Simulation summary

[PBEsol] AuAg₃ [R3̄m, no. 166]: volume = 16.7 Å³/atom
[PW91] AuScTe2 [R3m]: formation energy = -0.66 eV/atom
[PBEsol] 4H-SiC, at 10 GPa: calculated band gap = 2.13 eV [experimental value: SiC (4H polytype, P63mc) at ambient pressure: band gap 3.26 eV]
[PBE] La₂SSe₂ [P6̄m2, no. 187], +2.4% biaxial strain in the (10-10) plane: volume = 35.9 Å³/atom